1. TiIr2Cu in P4/mmm: HSE06 calculated band gap 0.00 eV
2. LiMgP in R-3m: evGW@r2SCAN calculated band gap 2.86 eV; vs experimental value: LiMgP (F-43m): band gap = 2.43 eV (optical)
3. Y<sub>5</sub>In in P4/mmm: HSE06 calculated band gap 0.00 eV
4. Sn4S5 in I4/m, +1.2% biaxial strain in the (110) plane: r2SCAN+D3(BJ) calculated band gap 0.00 eV
5. BiRhI6 in C2: r2SCANh calculated band gap 1.84 eV
6. CsMgZn3As3 in Pmm2, on the lattice of CsCdZn3As3: r2SCAN calculated band gap 0.54 eV
7. MoPt<sub>2</sub> in Immm, -1% [010] uniaxial strain: HSEsol+SOC calculated band gap 0.00 eV
8. Ag<sub>2</sub>ZnSiS<sub>4</sub> in I-4: HSE06 calculated band gap 2.82 eV; vs experimental value: Ag2ZnSiS4 (Pc): optical gap = 3.28 eV